Calculations on a film, in (11-20) orientation, of SrMg<sub>2</sub>CO (thickness ≈ 8 Å, indices referred to the ordered cell, Ba substituted for the outermost Sr) with GGA-PBEsol (remark: doubtful) yield a distance from a substituted site to the nearest host atom in the film of 2.594 Å. With SevenNet-0 (machine-learned potential), we obtain for a (010) slab of orthorhombic LaTaO<sub>4</sub> (lanthanum orthotantalate) (No. 36) (22.5 Å slab) an E<sub>surf</sub> of 0.73 J/m2. With CHGNet 0.3.0 (machine-learned potential), we obtain for a (100) slab of monoclinic ordered CoGe<sub>0.5</sub>Si<sub>0.5</sub> (No. 4) (18.1 Å slab) an E<sub>surf</sub> of 0.74 J/m2. Calculations on the (100) surface of InGaP2 (Pmn21) (8.0 Å film) with PBE+D3(BJ) yield an ionization energy of 5.28 eV. Calculations on tetragonal PtAg<sub>2</sub>Au<sub>3</sub> intermetallic (No. 99) with DFT-LDA yield a unit cell dimension a of 2.820 Å, a unit-cell parameter c of 12.15 Å, a mass density of 17.22 g/cm^3, a mean nearest-neighbour (NN) spacing of 2.809 Å and an average distance from Ag to its 12 nearest neighbors of 2.823 Å. With GGA-PBEsol, we obtain for a (10-10) slab of trigonal NbMo<sub>2</sub> intermetallic (No. 164) (10.5 Å slab) (remark: doubtful: the cells may differ in a second way, such as a distortion that only some of them made, so their differences needn't come from the stated change) a density of states N(E) averaged over approximately E<sub>F</sub> ± 0.2 eV of 1.046 states/eV per atom. With SevenNet-0+D3(BJ) (machine-learned potential), we obtain for tetragonal rubidium platinum oxide Rb<sub>3</sub>PtO<sub>2</sub> (No. 136) a shear modulus (VRH average) of 9.00 GPa, a polycrystalline Young's modulus (Hill) of 24.28 GPa, a c<sub>11</sub> of 43.92 GPa, a c<sub>12</sub> of 33.41 GPa, a c<sub>13</sub> of 14.43 GPa and a c<sub>33</sub> of 37.12 GPa. Calculations on the (010) surface of TlBiCl4 (Cmmm) (5.1 Å film) with PET-MAD-S 1.6 (machine-learned potential) yield an E<sub>surf</sub> of 0.06 J/m2. With GGA-PBE, we obtain for a (111) slab of L12 Ag<sub>3</sub>Mg (7.2 Å slab) (remark: doubtful: the k-mesh, or the interpolation on it, may be too coarse) an E<sub>surf</sub> of 0.78 J/m2. With GGA-PBEsol, we obtain for a neutral Ta vacancy (VTa) in orthorhombic ordered Ta<sub>0.5</sub>Nb<sub>0.5</sub>As<sub>0.5</sub>P<sub>0.5</sub> (No. 44) (36-site supercell) a density of states N(E) averaged over approximately E<sub>F</sub> ± 0.4 eV of 0.405 states/eV per atom. With HSE, we obtain for a (100) slab of Rh2O3(II)-type aluminum(III) oxide (10.6 Å slab) an ionization energy of 7.23 eV. With GGA-PBEsol, we obtain for the (110) surface of CaCl2 (Fm-3m) (4.7 Å film) an ionization energy of 6.64 eV. Calculations on a film, in (001) orientation, of BaCl<sub>2</sub> (barium dichloride) (about 9 Å thick, with iodine in place of the outermost chlorine) with HSE yield a theoretical direct band gap of 5.463 eV. Calculations on O-site Cl (ClO) (next to 1 Ta) in tetragonal barium scandium tantalum oxide Ba<sub>2</sub>ScTaO<sub>6</sub> (No. 123) (1 of 24 replaced) with GGA-PBE (remark: doubtful) yield a net spin magnetisation per cell of 0.111 μB and a maximum spin magnetic moment on a single atom of 0.011 μB. Calculations on a film, in (100) orientation, of InGa<sub>2</sub>P<sub>2</sub>As (~8 Å thick, indexed on the ordered crystal's axes) with DFT-LDA yield an ionization energy of 5.27 eV. Calculations on a neutral Si vacancy (VSi) (next to 3 Co, 1 Ni and 6 Si) in trigonal titanium cobalt nickel silicide TiCoNiSi<sub>6</sub> (No. 156) (36-atom supercell, referenced to the pure elements) with r²SCAN (remark: doubtful: it includes the strain energy of another functional's geometry) yield a defect formation enthalpy ΔH<sub>f</sub> of 2.21 eV. Calculations on a sheet of InSb3Se2Te4 (Pm) (2 layers) with PBEsol+D3(BJ) (remark: doubtful) yield a CBM depth below vacuum of 4.55 eV. Calculations on an isolated sheet of ordered PbTe<sub>0.25</sub>Se<sub>0.75</sub> with rev-vdW-DF2 (remark: doubtful) yield an ionization energy of 4.45 eV. Calculations on a (010) slab of monoclinic Si<sub>2</sub>GeN<sub>4</sub> (No. 11) (4.4 Å slab) with GGA-PBEsol yield a theoretical direct band gap of 0.796 eV. With DFT-LDA, we obtain for monoclinic ordered GeS<sub>0.2</sub>Te<sub>0.8</sub> (No. 8) (remark: doubtful: it includes the strain energy of another functional's geometry) a formation energy of -0.09 eV per atom. With PET-OMAD-S (machine-learned potential), we obtain for cubic ordered Sc<sub>0.25</sub>Ga<sub>0.75</sub>N (No. 221) a ΔE<sub>mix</sub> vs. Fm-3m ScN and Fm-3m GaN of 71.81 meV atom⁻¹. Calculations on Mo2Fe (Fmmm) with vdW-DF2 yield a density of states N(E) averaged over approximately E<sub>F</sub> ± 0.2 eV of 0.709 states/eV per atom, an average Fermi velocity of 5.334 10⁵ m/s, a DOS spin polarization near E<sub>F</sub> of 8.71 % and a maximum spin magnetic moment on a single atom of 2.233 μB. With AM05, we obtain for trigonal TaSiC<sub>2</sub> (No. 156) a density of states N(E) averaged over approximately E<sub>F</sub> ± 0.4 eV of 0.335 states/eV per atom. Calculations on neutral interstitial N (N<sub>i</sub>) in cubic NaAg<sub>2</sub> intermetallic (No. 227) (Na-rich limit, 24-atom supercell) with DFT-LDA (remark: doubtful: it includes the strain energy of another functional's geometry) yield a defect formation enthalpy ΔH<sub>f</sub> of 2.16 eV. Calculations on an isolated sheet of monoclinic ordered GaTe<sub>0.5</sub>Se<sub>0.5</sub> (No. 8) (1-layer-thick film) with HSE06@PBE yield a theoretical band gap of 2.12 eV. In the lab, GaTe0.5Se0.5 (alloy, monoclinic, C2/m) shows a band gap of 1.8 eV (nanostructure, photoluminescence). Calculations on orthorhombic Fe<sub>3</sub>CoNi<sub>3</sub> intermetallic (No. 44) with MACE-MPA-0 (machine-learned potential) yield a shear modulus (VRH average) of 68.19 GPa and a polycrystalline Young's modulus (Hill) of 180.4 GPa. With GGA-PBEsol, we obtain for filled skutterudite LaFe<sub>4</sub>P<sub>12</sub> a density of states N(E) averaged over approximately E<sub>F</sub> ± 0.4 eV of 0.292 states/eV per atom. Calculations on the (11-20) surface of Nb2CN (R-3m) (4.7 Å film) with GGA-PBEsol yield a density of states N(E) averaged over approximately E<sub>F</sub> ± 0.2 eV of 0.583 states/eV per atom. Calculations on a sheet of Ge2Sc2S5 (P-3m1) (1 layer) with PET-MAD-S 1.6 (machine-learned potential) (remark: doubtful: it includes the strain energy of another functional's geometry) yield a formation energy of -1.27 eV per atom. With DFT-LDA, we obtain for orthorhombic GaAl<sub>2</sub>NAs<sub>2</sub> (No. 44) a density of states N(E) averaged over approximately E<sub>F</sub> ± 0.2 eV of 0.033 states/eV per atom. With LAK, we obtain for a (11-20) slab of trigonal Pb<sub>3</sub>S<sub>2</sub>Se (No. 164) (4.2 Å slab) an ionization energy of 4.94 eV. With DFT-LDA, we obtain for Sb-site Se (SeSb) in tetragonal ordered Ga<sub>0.5</sub>Al<sub>0.5</sub>Sb<sub>0.25</sub>As<sub>0.75</sub> (No. 115) (1 of 4 replaced) a theoretical largest eigenvalue gap in the neighborhood of the Fermi level of 0.464 eV and a theoretical ε(lowest unoccupied) − ε(highest occupied) of 0.000 eV.